Ba3Cl8Sr (Pm-3m)
functional: hybrid DFT (HSE06)
remark: doubtful: it includes the strain energy of another functional's geometry
energy of mixing ΔE_mix (reference states: SrCl2 and BaCl2, both in space group Fm-3m): 5.346 meV/atom

Mg2Sc (P63/mmc), Li-for-Mg substitution, 1 out of 16
functional: PET-MAD-S 1.6 (machine-learned potential)
energy of substitution: 0.11 eV

FLi2 (P-3m1)
functional: DFT-PBE
enthalpy of formation: -1.87 eV/atom

HZO (HfZrO4) (C2/m), (100) facet, 11.8 Å thick
functional: DFT-PBEsol
remark: doubtful: the cell's symmetry or starting geometry may have kept it from a lower structure
valence band maximum below the vacuum level: 6.77 eV

O5TaV (P21/m), (010) facet, 3.7 Å thick
functional: DFT-PBEsol
valence band maximum below the vacuum level: 6.88 eV

lanthanum niobate (LaNbO4) (I41/a), (001) facet, 11.5 Å thick
functional: PET-OMAD-S+D3(BJ) (machine-learned potential)
surface energy σ: 0.70 J/m²

Ga5InN6 (P3m1), neutral N vacancy (site 2 of 6), supercell size: 48 atoms
functional: DFT-PBE
remark: doubtful
net magnetic moment of the simulation cell (spin only): 0.375 μ_B
maximum site-projected spin moment: 0.020 μ_B

C8Si7Sn (Cm), N-for-C substitution (site 8 of 8), 6.25% N doping
functional: DFT (r2SCAN)
calculated width of the largest electronic gap close to EF: 1.262 eV
calculated occupied-unoccupied gap: 0.000 eV

titanium orthosilicate (TiSiO4) (C2), N-for-O substitution (site 1 of 2), +0.5% (110) biaxial strain ({100} of the parent cubic lattice), 25% N-doped
functional: hybrid DFT (HSE06)
calculated width of the largest electronic gap close to EF: 1.984 eV
calculated occupied-unoccupied gap: 1.203 eV
net magnetic moment of the simulation cell (spin only): 1 μ_B
maximum site-projected spin moment: 0.581 μ_B

CaC2-type LuC2 (I4/mmm), (100) surface, 8.8 Å film
functional: revPBE+D3(BJ)
remark: doubtful: it includes the strain energy of another functional's geometry
surface energy σ: 1.79 J/m²

Pb3SnS4 (P4/mmm), Bi substituting for S (next to 2 Pb and 4 Sn), 25% Bi
functional: DFT-PBE
calculated occupied-unoccupied gap: 0.000 eV

lacunar spinel GaSe8Ta4, (001) facet, 5.2 Å thick
functional: DFT-PBEsol
surface energy σ: 0.46 J/m²

B2 ruthenium aluminide
functional: r2SCAN+rVV10
electronic density of states near the Fermi level (within about 0.2 eV): 0.759 states/eV per atom
Fermi velocity averaged over the Fermi surface: 5.830 10⁵ m/s

CGeSi2 (Pmn21), (100) facet, 8.5 Å thick
functional: PET-OMat-S (machine-learned potential)
surface energy σ: 1.04 J/m²

tantala (Ta2O5) (Cmmm)
functional: PET-OMat-S (machine-learned potential)
average volume per atom: 14.1 A^3/atom
measured: Ta2O5 (Pmmm): volume 12.73 Å³/atom (diffraction)

CoAg (R-3m), (11-20) surface, 5.3 Å film
functional: DFT-PBEsol
work function: 4.39 eV